Calculations on SnAl$_2$ZnAs$_4$ [I-42m] with HSE06+D3 yield a formation energy of -0.38 eV per atom.
With HSE, we obtain for Li11InMo6O24 [P1] a formation energy of -2.12 eV per atom.
Calculations on Ni$_3$Nb$_2$Si [P4$_3$32] with r²SCAN yield a formation energy of -0.49 eV per atom.
When MgTe (P63mc) is measured, the formation enthalpy is -208 kJ/mol (powder, tabulated experimental enthalpy). With r²SCAN, we obtain for MgTe [Pm-3n] a formation energy of -0.95 eV per atom.
Calculations on Nb$_6$GeTe [Pm-3] with r²SCAN yield a formation energy of -0.32 eV per atom.
With r2SCANh, we obtain for UIn$_6$Bi$_6$PbBa$_{14}$O$_{42}$ [R-3] a formation energy of -2.25 eV per atom.
When GeSe (Pnma) is measured, the formation enthalpy is -50.3 kJ/mol (298.15 K). With r2SCAN+rVV10, we obtain for rhombohedral GeSe [R3m] (ISPIN = 1) a formation energy of -0.19 eV per atom.
With r²SCAN, we obtain for InSi$_{32}$Sb$_8$ [R-3m] a formation energy of 0.08 eV per atom.
Calculations on CuNb$_3$C$_2$S$_2$ [P3m1] with r²SCAN yield a formation energy of -0.78 eV per atom.
With r2SCAN+rVV10, we obtain for Al$_2$InP$_3$ [Cmc2$_1$] a formation energy of -0.60 eV per atom.
With r²SCAN, we obtain for Cu$_3$NiReTi$_3$ [P4mm] a formation energy of -0.32 eV per atom.
With BEEF-vdW, we obtain for CsCl-type CoFe a formation energy of -0.10 eV per atom.
With r²SCAN, we obtain for CuBO2 [Fddd] a formation energy of -1.52 eV per atom.
With r2SCAN+rVV10, we obtain for SnPb$_2$Ca$_3$Te$_6$ [C2/m] a formation energy of -1.14 eV per atom.
With r²SCAN, we obtain for AgCuS [Cmcm] a formation energy of -0.18 eV per atom.
With r²SCAN, we obtain for Gd$_5$Ba$_2$Sb$_3$Te$_4$ [I4/mmm] a formation energy of -1.56 eV per atom.